According to MS0, an isolated sheet of SnInS2Br in P21/m (1 monolayer) has a CBM depth below vacuum of 4.29 eV.
According to DFT (PBEsol), neutral V_Cl (site 2 of 2) in Fr4AuCl3 (francium gold chloride) in Cmmm (32-atom simulation cell) has a total spin magnetic moment of the cell of 1 μ_B and a highest spin magnetic moment among all atomic sites of 0.018 μ_B.
According to MACE-MPA-0 (machine-learned potential), MoNi5 intermetallic in F-43m has a B_0 of 244 GPa.
According to AM05, the (100) facet of Co3Pt4Ni intermetallic in I4/mmm (9.4 Å slab) has a calculated VBM–CBM gap of 0.00 eV.
At the DFT (PBEsol) level, the Co2Ni2GeSi3 (110) surface in Fmm2 (4.4 Å slab) shows an electronic density of states near the Fermi level (within about 0.2 eV) of 0.861 states/eV per atom and a highest spin magnetic moment among all atomic sites of 0.000 μ_B.
According to r2SCAN meta-GGA, CaLaY2In8 intermetallic in R3m has a crystallographic density D_x of 6.764 g/cm^3, an avg. NN distance r_NN of 3.188 angstrom, an a-axis length of 6.059 angstrom, a cell parameter along the c axis of 29.54 angstrom, a mean interatomic distance between yttrium and its 16 nearest neighbouring atoms of 3.585 angstrom and a mean interatomic distance between lanthanum and its 16 nearest neighbouring atoms of 3.591 angstrom.
According to DFT (PBEsol), the WMoGeSi3 (010) surface in Cmcm (4.0 Å slab) has a calculated VBM–CBM gap of 0.00 eV.
According to r2SCAN meta-GGA, the (110) facet of IrCuO4 (iridium copper oxide) in I41md (8.8 Å slab) has a surface energy of 1.46 J m-2.
At the r2SCAN meta-GGA level, Pd2Bi intermetallic in Cmc21 shows an E_f of -0.23 eV per atom.
According to HSE06 hybrid DFT, neutral V_Na in NaAuS2O8 in P21/c (48-atom simulation cell) has a calculated widest DOS gap near the Fermi level E_F of 3.193 eV, a calculated energy separation between the highest filled and lowest empty states of 0.000 eV, a total spin magnetic moment of the cell of 1 μ_B and a highest spin magnetic moment among all atomic sites of 0.069 μ_B.
According to DFT-LDA, SrMg2Rh2 intermetallic in I4/mmm has an electronic density of states near the Fermi level (within about 0.4 eV) of 0.484 states/eV per atom.
At the r2SCAN meta-GGA level, Ga_In (site 2 of 3) in La3In5 intermetallic in Cmcm (with 5% gallium) shows an a-axis length of 10.42 angstrom, a length of lattice vector b of 8.460 angstrom, a cell parameter along the c axis of 10.66 angstrom, an average distance from the dopant site to its 10 nearest neighbors of 3.286 angstrom and a relative change in volume per atom of -0.868 %.
At the HSE06 hybrid DFT level, AlVO4 in Pnc2 shows a calculated widest DOS gap near the Fermi level E_F of 3.430 eV and a calculated energy separation between the highest filled and lowest empty states of 3.430 eV.
According to AM05, the (110) facet of MgRuRhSi (magnesium ruthenium rhodium silicide) in F-43m (12.6 Å slab) (remark: doubtful) has an electronic density of states near the Fermi level (within about 0.2 eV) of 0.577 states/eV per atom.
At the HSE06 hybrid DFT level, Ti substituting for Sc in LaScZn4 in F-43m (1 in 4) shows an electronic density of states near the Fermi level (within about 0.4 eV) of 0.460 states/eV per atom, a spin polarization near E_F of 5.82 %, a total spin magnetic moment of the cell of 3.364 μ_B and a highest spin magnetic moment among all atomic sites of 2.055 μ_B.
At the DFT (PBEsol) level, RuNiPt4 in Amm2 shows a cell volume per atom of 14.1 A^3/atom.
At the r2SCAN meta-GGA level, the (100) facet of SrAl2Te4 (strontium aluminum telluride) in I422 (8.2 Å slab) shows a calculated lowest direct bandgap of 2.448 eV.
According to HSE06 hybrid DFT, Mg3AgCu2 intermetallic in P4/mmm has an electronic density of states near the Fermi level (within about 0.4 eV) of 0.257 states/eV per atom.
According to r²SCAN+D3(BJ), the (100) facet of Cs2PdS2 (cesium palladium sulfide) in Cmc21 (7.4 Å slab) has an ionization energy of 2.71 eV.
At the HISS level, Sc6As5Se in C2/m shows a cell volume per atom of 20.3 A^3/atom.
According to vdW-DF2, the (11-20) surface of Fe5Co in P-3m1 (4.0 Å film) has an E_vac − E_F of 5.09 eV.
At the HSE06 hybrid DFT level, a (001) thin film of PdIn intermetallic (thickness ≈ 10 Å, Cd substituted for the outermost In) shows a calculated VBM–CBM gap of 0.00 eV.
At the r2SCAN meta-GGA level, neutral V_Hf in a sheet of Hf2ZrS2Se4 (27-atom simulation cell) (remark: doubtful: the cell, or its vacuum, may be too small for this result) shows a mean radial displacement of the defect's first coordination shell (positive outward) of 0.262 angstrom and a max. displacement of host atoms of 1.070 angstrom.
According to DFT (PBEsol), WRu2 intermetallic in I41/amd has an electronic density of states near the Fermi level (within about 0.4 eV) of 0.808 states/eV per atom, a Voigt–Reuss–Hill shear modulus of 143.7 GPa, a VRH Young's modulus of 377.1 GPa, an elastic constant C11 of 476.4 GPa, an elastic constant C12 of 274.3 GPa and an elastic constant C13 of 260.5 GPa.
At the HSE06 hybrid DFT level, CrRh2 in P-62m (remark: doubtful: it includes the strain energy of another functional's geometry) shows an E_f of 0.30 eV per atom.
At the DFT-LDA level, the (001) facet of LaIr4Ge6 (lanthanum iridium germanide) in I-42m (13.4 Å slab) (remark: doubtful: it includes the strain energy of another functional's geometry) shows a surface energy of 1.48 J m-2.
At the HSE06 hybrid DFT level, AgHg2GaSe2S2 in Fmm2 shows a mixing energy relative to AgHg2GaSe4 and AgHg2GaS4 in the I-42m structure of 6.067 meV atom⁻¹.
At the rVV10 level, I_Te in TiSTe in P2/m (1 out of 8) shows a substitutional energy of -0.74 eV.
At the r2SCAN meta-GGA level, Ag2GeS2Se in Cmc21 shows a cell volume per atom of 23.5 A^3/atom.
At the r2SCAN meta-GGA level, NaRhF6 (sodium rhodium fluoride) in Fm-3m shows an a-axis length of 8.249 angstrom.
At the WC level, PuSb (plutonium antimonide) in Fm-3m shows a magnetic moment per atom of 2.51 μB/atom. In the lab, PuSb (Fm-3m) shows a net moment of 0.335 μB/atom (by magnetisation measurements).
At the DFT-LDA level, Pb_Al in RuAl2 intermetallic in Fddd (1 out of 32) (remark: doubtful: it includes the strain energy of another functional's geometry) shows a substitutional energy of 3.32 eV.